DFT results

Within the study of a defect (r2SCAN, against HSE06's band edges), Cr on Ti's site in TiSnO4 in Cmmm is found to have a defect's formation energy in mid-gap, under the growth that favours it of 0.47 eV.

Within r2SCAN+rVV10, Li₂MgZrO₄ in Imm2 is found to have a magnetic moment of 0.0 μB/atom.

Within the study of doping limits (r2SCAN+rVV10, against HSE06's band edges), Cu₃TaTe₃S in R3m is found to have a n-type doping limit below the conduction-band bottom of 0.49 eV, a p-type doping limit above the valence-band top of -0.32 eV and a lower doping limit of -0.32 eV.

Within RPBE, the (001) surface plane of Sc₂Te in P4/nmm (slab: large) is found to have an adsorption energy of COOH by RPBE of -1.46 eV, an adsorption energy of HCOO by RPBE of -3.12 eV and an adsorption energy of COOH less that of HCOO by RPBE of 1.652 eV.

ScSnO₂ in R-3m was studied in r²SCAN, where its bulk modulus equals 128 GPa.

Lu3TlC2 in P63/mmc was studied in r²SCAN (remark: the magnetic order is undecided), where its largest atomic moment equals 0.17 μB, its magnetisation equals 0.10 T, its size of the spin polarisation at Fermi level equals 49 % and its lead of parallel spins over the best other order equals 0.0 meV per magnetic atom.

Sc₅As₂Se₂ in Cmce was studied in r²SCAN, where its bulk modulus equals 81 GPa.

Within HSE06, wurtzite InN is found to have a calculated least direct gap of 0.71 eV. When it is measured, the band gap is 0.7 eV (wurtzite, 298 K, approximate).

Within r²SCAN, the point defect Fᵢ in NiPdSi₂ in P2₁/m (remark: with the framework broken) is found to have a binding energy of one added F atom of 0.65 eV.

Within r²SCAN, CaScAs in I4/mmm (remark: the magnetic order is undecided) is found to have a magnetic moment of 0.2 μB/atom.

Within RPBE, the (0001) surface plane of Li₂Pd₂Al in R-3m is found to have an adsorption energy of H by RPBE of -0.31 eV, an adsorption energy of S by RPBE of -1.628 eV and an adsorption energy of H less that of S by RPBE of 1.31 eV.

Within r2SCAN+rVV10, the (110) surface plane of SrAl₄ in I4/mmm is found to have a work function of 3.8 eV. As measured, SrAl4 (body-centred tetragonal, I4/mmm) has a work function of 3.05 eV (film, (001) face, UPS secondary electron cutoff).

The (110) surface plane of Ca₂Cu₂Si in C2/c was studied in r²SCAN, where its work function equals 2.2 eV.

Within r²SCAN, Al₂Si₂O₇ in C2/m is found to have a volume of 10 Å³/atom.

AsSe2S in P1 was studied in vdW-DF-cx, where its formation energy equals 0.0 eV/atom.

Interstitial N in Ca3SiO in Pnma was studied in the study of a defect (r2SCAN, against HSE06's band edges), where its defect's formation energy in mid-gap, under the growth that favours it equals 1.12 eV and its interstitial's formation energy in mid-gap, from its element equals -1.13 eV.